Calculated properties

Pd2TeSe3 in #4, +1.6% biaxial strain in the (010) plane; MACE-MPA-0 (machine-learned potential); cell volume per atom 22.0 Å³/atom
Ge9C in #8, +3% biaxial strain in the (010) plane; DFT-PBEsol; largest C–ligand distance in the first coordination shell 2.199 Å; out-of-plane strain ε_⊥ for the (010) orientation -1.371 %
magnesium zinc oxide (MgZn2O3) in #44; DFT (LDA); enthalpy of formation -2.14 eV atom⁻¹
Pt2AuSn in Fm-3m; AM05; density of electronic states g(E) within roughly 0.2 eV on either side of the Fermi level 0.463 states/eV per atom; Fermi-surface average of v_F 8.654 10⁵ m/s
bismuth antimonide (Bi5Sb3) in #160; MACE-MPA-0 (machine-learned potential); stiffness matrix element C44 12.30 GPa; Poisson's ratio (Voigt–Reuss–Hill average) 0.349; v_L (polycrystal) 2.373 km s⁻¹; transverse elastic wave velocity in the polycrystal 1.142 km s⁻¹; θ_D from elastic constants 116.4 K
AgAu4Pd intermetallic in #187, at 9 GPa; DFT-r2SCAN (remark: doubtful); density of electronic states g(E) within roughly 0.2 eV on either side of the Fermi level 0.302 states/eV per atom
scandium tantalum oxide (ScTaO4) in #115, at 1.5 GPa; DFT-PBEsol; change in cell volume -0.751 %
gallium aluminum phosphide (GaAlP2) in #156; CHGNet 0.3.0+D3(BJ) (machine-learned potential); cell volume per atom 20.1 Å³/atom
Cu6SeS5 in #8, -2.4% biaxial strain in the (010) plane; PET-OMat-S (machine-learned potential); strain energy E_s 7.651 meV atom⁻¹; mean in-plane stress (negative in compression) -3.005 GPa
PbLi4Se2I2 in #123; DFT-PBEsol; enthalpy of formation -1.02 eV atom⁻¹
tungsten vanadium molybdenum oxide (WV2MoO10), freestanding sheet, -0.5% biaxial strain in its plane; DFT-PBE; VBM depth below vacuum 5.69 eV
CaZn2Sb2 in P-3m1, +1.5% biaxial strain in the (0001) plane; DFT (LDA); cell volume per atom 24.4 Å³/atom; vs observed: unstrained CaZn2Sb2 (P-3m1): volume 25.50 Å³/atom (diffraction)
Re3TaS6Te2 in #187; DFT (LDA); density of electronic states g(E) within roughly 0.4 eV on either side of the Fermi level 0.665 states/eV per atom; maximum local spin moment 0.000 μB
neodymium aluminum gallium oxide (Nd2AlGaO6) in #148, +3% biaxial strain in the (0001) plane; DFT-HSE06; magnetization M 0.60 μB per atom
CrB-type ZrCu, +3% biaxial strain in the (100) plane, other dimensions held; DFT-PBEsol; calculated E_gap 0.00 eV
lead hafnium titanium oxide (Pb2HfTiO6) in #25, +2.4% biaxial strain in the (001) plane; DFT-PBE; cell volume per atom 14.1 Å³/atom